Calculated properties

According to r²SCAN, monoclinic Ni₃Co₄Cu (C2/m, monoclinic) has a calculated band gap of 0.0 eV.
According to PBEsol0, monoclinic silica (P2₁/c, monoclinic) (biaxially strained by -1% in the (001) plane) has a calculated smallest direct gap of 8.265 eV. In experiments on unstrained SiO2 (P42/mnm), the optical gap is 8.75 eV (single crystal, 290 K, optical absorption threshold).
At the MS2 level, hexagonal Cu₂PtY₃Mg₃ (P6̄2m, hexagonal) (under an applied pressure of 4 GPa) shows a calculated band gap of 0.0 eV.
At the GGA-PBEsol level, tetragonal Au₃CoZr₂ (P4mm, tetragonal) shows a volume of 17 Å³/atom.
According to GAM, C6Cl4O2 (P21/c) (+1.5% biaxial strain in the (001) plane) (remark: doubtful) has a mean electron mass of 5.33 m_e.
According to LDA+SOC, PbNbS3 (Pm-3m) has a volume of 22 Å³/atom.
At the GGA-PBEsol level, orthorhombic GaAuZn₂Se₄ (Amm2, orthorhombic) shows a reflectance at 589 nm of 26.34 %, a refractive index at 589 nm of 2.906, an extinction coefficient at 589 nm of 0.724, a refractive index at 193 nm of 1.938 and an extinction coefficient at 193 nm of 2.258.
According to SevenNet-0 (machine-learned potential), triclinic Ti₂CaO₅ (P1̄, triclinic) has a volume of 13 Å³/atom.
According to GGA-PBEsol, rhombohedral Fe₂AsCl (R3m, rhombohedral) has a net moment of 1.0 μB/atom.
At the r²SCAN level, tetragonal TiGd₃O (P4̄m2, tetragonal) (remark: doubtful) shows a shear modulus (Hill average) of 40.43 GPa, a Young's modulus (Hill average) of 102.0 GPa, an elastic constant C11 of 108.7 GPa, an elastic constant C12 of 56.85 GPa, an elastic constant C13 of 49.87 GPa and an elastic constant C33 of 111.3 GPa.
At the HSE level, monoclinic SnMg₂GeO₆ (C2/m, monoclinic) shows a calculated smallest direct gap of 4.279 eV.
According to r²SCAN+D3(BJ), monoclinic C₄H₁₂CuN₂O₄ (P2₁/c, monoclinic) (under an applied pressure of 1 GPa) has a net moment of 0.0 μB/atom.
At the DFT-LDA level, tetragonal GaFeMnW (P4₂22, tetragonal) (under an applied pressure of 5 GPa) shows a density of states within about 0.4 eV of the Fermi level of 0.627 states/eV per atom.
At the MACE-MPA-0 (machine-learned potential) level, orthorhombic Sc₃Se₂S (Immm, orthorhombic) shows a bulk modulus of 77 GPa.
At the r²SCAN+D3(BJ) level, orthorhombic lutetium chloride (Pmmn, orthorhombic) shows a volume of 26 Å³/atom.
According to mBEEF, NbMoAl6 (P4/mmm) (-4.5% uniaxial strain along [001]) has a volume of 15 Å³/atom.
According to PET-OMAD-S (machine-learned potential), hexagonal CdTi₄SiC₂ (P6̄m2, hexagonal) has a volume of 14 Å³/atom.
At the SevenNet-0 (machine-learned potential) level, tetragonal Zn₄Co₃Fe (P4/mmm, tetragonal) (biaxially strained by -3% in the (001) plane) shows a volume of 12 Å³/atom.
According to r²SCAN, Mg5NiIn (P4/mmm) (-1.5% biaxial strain in the (001) plane) (remark: doubtful) has an energy relative to the unstrained cell of 1.713 meV/atom.
At the GGA-PBEsol level, La3In3Se2S4 (P1) (on the lattice of Y3In3Se2S4) shows a calculated smallest direct gap of 0.901 eV.
At the r²SCAN+D4 level, monoclinic C₄H₄N₈ (P2₁/c, monoclinic) shows a mean electron mass of 1.66 m_e.
At the r²SCAN level, MnZn2 (Pmn21) shows a net moment of 0.0 μB/atom.
At the WC level, rhombohedral Fe₃PO₇ (R3m, rhombohedral) (lattice parameters set to Ni₃PO₇ values) shows a calculated band gap of 0.0 eV.
According to r²SCAN+rVV10, trigonal Ti₂V₃Se₇Te₃ (P3m1, trigonal) (lattice parameters set to Hf₃Ti₂Se₇Te₃ values) has a calculated band gap of 0.0 eV.